## Sc4PtSi4 (C2/m)
DFT-r2SCAN results
cell volume per atom: 17.5 Å³ per atom

## BaCoSi2O6 (#139)
r2SCAN+rVV10 results
cell volume per atom: 13.5 Å³ per atom

## strontium iodide (SrI2) (#84)
r2SCAN+rVV10 results
cell volume per atom: 66.7 Å³ per atom
experiment: SrI2 (Pbca): volume = 41.45 Å³/atom (diffraction)

## Sr2ThHfO6 (P21/c)
DFT-r2SCAN results
cell volume per atom: 15.3 Å³ per atom

## thortveitite-type manganese pyrophosphate (#12)
DFT-PBE results
cell volume per atom: 11.8 Å³ per atom
experiment: volume = 11.45 Å³/atom (diffraction)

## LaZnNS (#36)
r2SCAN+rVV10 results
cell volume per atom: 17.3 Å³ per atom

## ScAl (Fd-3m)
DFT-PBE results
cell volume per atom: 19.6 Å³ per atom

## barium strontium indium oxide (Ba5SrIn2O2) (#139)
r2SCAN+rVV10 results
cell volume per atom: 31.8 Å³ per atom

## orthorhombic silver gallium selenide
DFT-PBE results
cell volume per atom: 25.8 Å³ per atom
experiment: AgGaSe2 (I-42d): volume = 24.26 Å³/atom (diffraction)

## lanthanum platinum hydride (LaPtH6) (#166)
DFT-r2SCAN results
cell volume per atom: 9.9 Å³ per atom

## scandium titanium carbide (ScTiC2) (#194), NSP calculation
DFT-r2SCAN results
cell volume per atom: 11.4 Å³ per atom

## Rb2TeI6 (Fm-3m)
r2SCAN+rVV10 results
cell volume per atom: 43.1 Å³ per atom

## LiSbS2 (C2/c)
r2SCAN+rVV10 results
cell volume per atom: 21.0 Å³ per atom

## Rb2AuGaCl6 (Fm-3m)
r2SCAN+rVV10 results
cell volume per atom: 25.6 Å³ per atom

## Li13Pd3 (P4/nmm)
DFT-r2SCAN results
cell volume per atom: 16.0 Å³ per atom

## calcium yttrium nickel silicide (CaY2Ni2Si4) (#141)
DFT-r2SCAN results
cell volume per atom: 18.6 Å³ per atom

## nickel molybdenum fluoride (NiMoF6) (#148)
DFT-r2SCAN results
cell volume per atom: 12.6 Å³ per atom

## vanadium chromium iron antimonide (VCrFeSb3) (#161)
DFT-r2SCAN results
cell volume per atom: 20.7 Å³ per atom

## manganese chromium oxide (Mn3Cr2O8) (#1)
DFT-r2SCAN results
cell volume per atom: 9.8 Å³ per atom

## sodium lutetium mercury fluoride (NaLuHgF6) (#147)
PBE0 results
cell volume per atom: 12.3 Å³ per atom

## cadmium carbonate (CdCO3) (#190)
DFT-r2SCAN results
cell volume per atom: 11.8 Å³ per atom
experiment: CdCO3 (R-3c): volume = 11.39 Å³/atom (diffraction)

## Cs2In3Br9 (R3m)
r2SCAN+rVV10 results
cell volume per atom: 33.9 Å³ per atom

## In(TeO3)Cl (#14)
r2SCAN+rVV10 results
cell volume per atom: 16.4 Å³ per atom
experiment: volume = 16.45 Å³/atom (293 K, diffraction)

## Y8Ge3I8 (#10)
r2SCAN+rVV10 results
cell volume per atom: 33.4 Å³ per atom